DFT results

Within vdW-DF, BaPbHf2O6 (P4/mmm) (-1.6% biaxial strain in the (001) plane) is found to have a me* of 0.65 m0.
Within HSE06@PBE, a sheet of GeBi2Te4 (+1.6% biaxial strain in its plane) (remark: doubtful) is found to have a conduction band minimum below the vacuum level of 4.86 eV.
AgAlTe₂ (I-42d, no. 122) ((001)-plane biaxial strain: +2.25%) was studied in PBE, where its calculated energy gap equals 0.97 eV. As measured, unstrained AgAlTe2 (I-42d) has a band gap of 2.27 eV (300 K, room-temperature measurement quoted from Tell et al.).
CeIrAs (P6₃/mmc, no. 194) was studied in PET-OMat-S (machine-learned potential) (remark: without LO-TO splitting), where its highest-frequency Γ mode without LO–TO splitting equals 228 1/cm.
AlMo (Cmmm, no. 65) was studied in r²SCAN, where its calculated energy gap equals 0.00 eV.
Within rigid-ion Morse (force field), t-ZrO₂ (+1.12% [110]/[001] shear strain) (remark: doubtful) is found to have a strain energy per atom of 0.479 meV atom⁻¹ and a shear stress of 1.245 GPa.
AuAlF₄ (Cmmm, no. 65) (lattice parameters set to AgAlF₄ values) was studied in PBE+D4, where its me* equals 0.68 m0.
BeHgZn2Te4 (C2) was studied in PBEsol, where its me* equals 0.09 m0.
ordered TiS₀.₂₅Se₁.₇₅ (P3m1, no. 156) was studied in LDA (remark: doubtful: it includes the strain energy of another functional's geometry), where its formation energy equals -1.04 eV/atom.
IrCo₃Si₄ (R3, no. 146) was studied in MACE-MPA-0 (machine-learned potential), where its V/N equals 11.5 Å3/atom.
Within PBE, ZrNbN₂ (P3m1, no. 156) (+1.5% [1-100]/[0001] shear strain) is found to have a total DOS at the Fermi energy of 0.822 states/eV per atom, a Fermi velocity averaged over the Fermi surface of 2.625 10⁵ m/s, a strain energy per atom of 0.409 meV atom⁻¹ and a shear stress of 0.614 GPa.
Within PBE+D3(BJ), ordered Mo₀.₇₅W₀.₂₅S₂ (Imm2, no. 44) is found to have a V/N of 17.3 Å3/atom.
Within PET-MAD-S 1.6 (machine-learned potential), In₂GaAl₃N₆ (Cm, no. 8) is found to have a V/N of 12.1 Å3/atom.
Within PBE, a sheet of CrSiTe3 (+3% biaxial strain in its plane) is found to have a conduction band minimum below the vacuum level of 4.49 eV.
HfSnO4 (Cmmm) (+3% biaxial strain in the (001) plane) was studied in PBE, where its εs equals 20.4.
Within HSE06@PBE, ordered Sn₀.₅Ge₀.₅O (P4/nmm, no. 129) ((001)-plane biaxial strain: +0.75%) is found to have a calculated direct gap Eg,dir of 2.638 eV.
Within MACE-MPA-0 (machine-learned potential), NbW₃S₈ (P-6m2, no. 187) (remark: doubtful: it includes the strain energy of another functional's geometry) is found to have a formation energy of -0.85 eV/atom.
In₂Si₂O₇ (C2/m, no. 12) (under uniaxial strain of -2.4% in the [100] direction) was studied in PBEsol, where its strain energy per atom equals 4.264 meV atom⁻¹ and its uniaxial stress σ (positive in tension) equals -4.493 GPa.
Within PET-OMAD-S (machine-learned potential), Ta3Mo4 (C2/m) (remark: without LO-TO splitting) is found to have a highest-frequency Γ mode without LO–TO splitting of 263 1/cm.
2H delafossite CuAlO₂ was studied in PBE0, where its calculated energy gap equals 4.21 eV.
Within PBEsol, ordered CdS₀.₅Se₀.₅ (P3m1, no. 156) is found to have a hole effective mass (harmonic mean over directions) of 0.255 m0.
Within PBEsol, CaAgAs (P6₃/mmc, no. 194) is found to have a ρ_calc of 5.689 g/cm^3, a ⟨dNN⟩ of 2.767 Å, a unit-cell parameter a of 4.423 Å, a c of 7.680 Å and a Ca-site bond length averaged over the 12 nearest neighbours of 3.195 Å.
CuInSn (I4mm, no. 107) (pressurized to 3 GPa) was studied in WC (remark: doubtful), where its density of states within about 0.2 eV of the Fermi energy equals 0.475 states/eV per atom and its Fermi velocity averaged over the Fermi surface equals 9.526 10⁵ m/s.
Within rev-vdW-DF2, MoSeTe (P63mc) (+1.5% biaxial strain in the (0001) plane, other dimensions held) is found to have a strain energy per atom of 5.369 meV atom⁻¹ and a ⟨σ∥⟩ (tension positive) of 2.560 GPa.
MnFeCo₃Ni₃ (P-4m2, no. 115) was studied in LDA, where its magnetic moment equals 1.29 μB per atom.
fluorite-type SrCl2 (Fm-3m) was studied in HSE06@PBE, where its calculated energy gap equals 6.69 eV. When SrCl2 (Fm-3m) is measured, the band gap is 7.5 eV.
Within revTPSS, γ-Si₃N₄ is found to have a me* of 0.38 m0. When Si3N4 (amorphous) is measured, the electron mass is 0.5 m_e (film, approximate value).
LuScO₃ (P3m1, no. 156) was studied in PBEsol, where its V/N equals 11.7 Å3/atom.
ordered Cd₀.₅Zn₀.₅S (P-4m2, no. 115) (+2.25% equibiaxial strain in (001), other strain components zero) was studied in PBEsol (remark: doubtful), where its εs equals 10.2.
W₂MoN₃ (R3, no. 146) ((0001)-plane biaxial strain: +1.6%) was studied in PET-MAD-S 1.6 (machine-learned potential), where its strain energy per atom equals 4.903 meV atom⁻¹ and its ⟨σ∥⟩ (tension positive) equals 4.623 GPa.
AgCoO2 (R-3m) (+4.5% shear strain between [0001] and [11-20]) was studied in r²SCAN, where its minimum optical phonon frequency ω_min at the Γ point (imaginary modes negative) equals 86.75 1/cm.
Within r2SCAN+D3(BJ)-ATM, Li₃LaBi₂ (P-3m1, no. 164) (+2% equibiaxial strain in (0001), other strain components zero) is found to have a minimum optical phonon frequency ω_min at the Γ point (imaginary modes negative) of 62.20 1/cm.